- Mn2K4O5 in P21/c: PBE+U formation enthalpy -1.75 eV atom⁻¹
- zinc-blende InP in F-43m: PET-OMat-S (machine-learned potential) mean atomic volume 26.5 Å³/atom; vs expt.: volume = 25.27 Å³/atom (diffraction)
- MoS2, sheet, +0.8% uniaxial strain in its plane, at right angles to a shortest lattice vector: PBEsol ionisation energy 5.95 eV
- InCuPt2 in P4/mmm: r2SCAN (remark: doubtful: it includes the strain energy of another functional's geometry) formation enthalpy -0.42 eV atom⁻¹
- B2 AlPd: r2SCAN density of states within about 0.2 eV of the Fermi energy 0.301 states/eV per atom, mean Fermi speed 10.94 10⁵ m/s, melting temperature 1785 K; vs expt.: melting point = 1918 K
- Sr4Bi2O in I4/mmm: r2SCAN mean atomic volume 31.7 Å³/atom
- Cu8NiPt3 in Pmmm: LDA density of states within about 0.4 eV of the Fermi energy 0.607 states/eV per atom
- SrCr2SnO6 in Amm2: PBE+U mean atomic volume 11.9 Å³/atom
- GaNi4CuSe8 in F-43m, +1.5% biaxial strain in the (110) plane, other dimensions held: MACE-MPA-0 (machine-learned potential) ΔE vs. the undeformed cell 4.334 meV per atom, mean in-plane stress (negative in compression) 2.344 GPa
- Ti3NbO8 in C2/m: PBE mean atomic volume 11.0 Å³/atom
- VTiO4 in P2: RPBE density of states within about 0.4 eV of the Fermi energy 0.299 states/eV per atom, maximum local spin moment 0.708 Bohr magnetons
- TiHfPb2O6 in Fm-3m, -1.2% uniaxial strain along [110]: mBJ m_e* 1.10 m_0
- Cs5Cl3Br2 in Cmmm, +2% uniaxial strain along [010], other dimensions held: MACE-MPA-0 (machine-learned potential) ΔE vs. the undeformed cell 1.056 meV per atom, uniaxial stress σ (positive in tension) 0.421 GPa
- PbAgCoFe in F-43m, at 12 GPa: PBE net magnetic moment μ 1.00 Bohr magnetons per atom
- InGa3O6 in R3: GFN1-xTB (tight binding) mean atomic volume 11.1 Å³/atom
- InB2N3 in Cm: vdW-DF-cx mean atomic volume 10.7 Å³/atom